DFT results

compound  space group  system  theory  remark  result  observed
orthorhombic ordered Cd0.5Hg0.5Cl0.75I1.25  Pmm2  gold on the mercury site (next to 4 I), 1 in 4  PBE+D3  -  calculated widest gap near the Fermi level 0.946 eV; calculated gap between filled and empty levels 0.000 eV  -
monoclinic ordered Sn0.2Si0.8  Cm  -  HSE06@PBE  -  calculated widest gap near the Fermi level 0.881 eV; calculated gap between filled and empty levels 0.881 eV  -
monoclinic CdO3SZn3  Pm  silver on the cadmium site, under +1.5% of biaxial strain in the (001) plane (on the ordered crystal's own axes), 1 in 4  HSE06+D4  -  calculated widest gap near the Fermi level 0.962 eV; calculated gap between filled and empty levels 0.962 eV; net spin moment of the cell 1 μB; largest spin moment on one atom 0.339 μB  -
Ti3ZrO8  Pmm2  -  GFN1-xTB (tight binding)  -  calculated widest gap near the Fermi level 1.861 eV; calculated gap between filled and empty levels 1.861 eV  -
tetragonal ordered Hf0.5Zr0.5O2  P-4m2  neutral zirconium vacancy, 24-atom cell  DFT-PBE  -  calculated widest gap near the Fermi level 3.273 eV; calculated gap between filled and empty levels 0.140 eV  -
CsBrF4  C2/m  S substituting for Br (site 2 of 2), 1 in 4  HSE06@PBE  -  calculated widest gap near the Fermi level 3.171 eV; calculated gap between filled and empty levels 3.171 eV; net spin moment of the cell 1 μB; largest spin moment on one atom 0.397 μB  -
rhombohedral NaS2Y  R-3m  -  DFT-PBE  -  calculated widest gap near the Fermi level 2.321 eV; calculated gap between filled and empty levels 2.321 eV  NaS2Y (R-3m): band gap 4.01 eV (doped, band edge in photoluminescence excitation)
chalcopyrite CuGaTe2  I-42d  neutral Te interstitial, 32-atom cell  r²SCANh  -  calculated widest gap near the Fermi level 1.115 eV; calculated gap between filled and empty levels 1.115 eV  undoped CuGaTe2 (chalcopyrite, I-42d): band gap 1.24 eV
orthorhombic BaO6PbTi2  Pmm2  nitrogen on the oxygen site (site 4 of 4), 8.33% N  DFT-PBEsol  -  calculated widest gap near the Fermi level 0.958 eV; calculated gap between filled and empty levels 0.000 eV  -
monoclinic ordered Si0.5Ge2.5N4  Pm  neutral silicon on the germanium site (site 2 of 5), 28-atom cell  HSE06@PBE  -  calculated widest gap near the Fermi level 4.081 eV; calculated gap between filled and empty levels 4.081 eV  -
rhombohedral ordered Si0.5Ge0.5  R3m  gallium on the silicon site (site 1 of 5), 6.67% Ga  DFT (r2SCAN)  -  calculated widest gap near the Fermi level 0.644 eV; calculated gap between filled and empty levels 0.000 eV  Si0.5Ge0.5 (alloy, amorphous): optical gap 1.43 eV (film, hydrogenated a-Si,Ge:H, about 50 at.% Ge, magnetron sputtered, Tauc plot)
GeSi2N4  Imma  -  PBE0  -  calculated widest gap near the Fermi level 3.946 eV; calculated gap between filled and empty levels 3.946 eV  -
monoclinic GaLiO4Si  C2/m  neutral hydrogen interstitial, 28-atom cell  mBJ  doubtful  calculated widest gap near the Fermi level 5.443 eV  -
Zn3S2Se  Cm  neutral Zn interstitial, under +1.2% of biaxial strain in the (11-20) plane ({110} on the underlying cubic axes), 24-atom cell  hybrid DFT (HSE06)  -  calculated widest gap near the Fermi level 1.007 eV; calculated gap between filled and empty levels 0.610 eV  -
rhombohedral CdPbSTe  R3m  aluminum on the lead site, 1 in 7  WC  -  calculated widest gap near the Fermi level 0.541 eV; calculated gap between filled and empty levels 0.000 eV  -
rhombohedral ordered Cd0.4Zn0.6S0.6Te0.4  R3m  antimony on the tellurium site (site 2 of 2), 1 in 8  DFT (r2SCAN)  doubtful: the moment doesn't fit the electron count, so bands are partly filled on this k-mesh  calculated widest gap near the Fermi level 0.398 eV; calculated gap between filled and empty levels 0.000 eV  -